formula  symmetry  case  theory  remark  result  observed
KCu4As2  R-3m  -1.5% biaxial strain in the (0001) plane  PBE  -  strain normal to the (0001) plane 0.896 %  -
RhCoAl2  C2/m  -  PBEsol  not the ground state  calculated band gap 0.00 eV  -
MgO  Fm-3m  -  PET-MAD-S 1.6 (machine-learned potential)  -  shear modulus (Hill average) 137.0 GPa; Young's modulus (Hill average) 320.9 GPa; elastic constant C11 310.5 GPa; elastic constant C12 88.61 GPa; elastic constant C44 157.8 GPa; Poisson's ratio (Hill average) 0.171  shear modulus = 130.3 GPa (periclase, 298 K), Young's modulus = 303.4 GPa (ceramic), C11 = 297.08 GPa (single crystal, 298 K), C12 = 92 GPa (cubic, single crystal, 298 K), C44 = 154.6 GPa (rock-salt, single crystal, 293 K), Poisson's ratio = 0.18 (295 K, Voigt-Reuss-Hill average of measured elastic constants)
MnSbS3  R-3  (0001)-plane biaxial strain: -2.4%  vdW-DF-C09  -  mean electron effective mass 0.77 electron masses  -
Ca2Sc2O5  Ima2  -  PBE  doubtful  hole mass (harmonic mean over directions) 0.875 m_e  -
LiBeBi  P4/nmm  -  PBE  -  volume 19.2 Å³ per atom  -
ordered MoSe1.5Te0.5  P3m1  -2.25% biaxial (0001) strain at constant perpendicular cell length  MACE-MPA-0+D3(BJ) (machine-learned potential)  -  energy relative to the unstrained cell 12.47 meV/atom; mean in-plane stress, positive in tension -4.447 GPa  -
cubic HfO2  -  -  PBE  without LO-TO splitting  highest zone-center phonon frequency 568 cm⁻¹  HfO2 (P21/c): highest zone-centre phonon = 773 cm⁻¹ (Raman scattering)